First-principles data

Calculations on CsCl-type lead(II) selenide (at 6 GPa) with DFT-PBEsol yield an atomic volume of 23.3 Å³/atom. In experiments on PbSe (Fm-3m) at ambient pressure, the volume is 28.71 Å³/atom (diffraction).
Calculations on BaZrP2 (R-3m) with WC yield a DOS near EF (about ±0.2 eV) of 0.193 states/eV per atom and a Fermi-surface average of vF of 5.173 10⁵ m/s.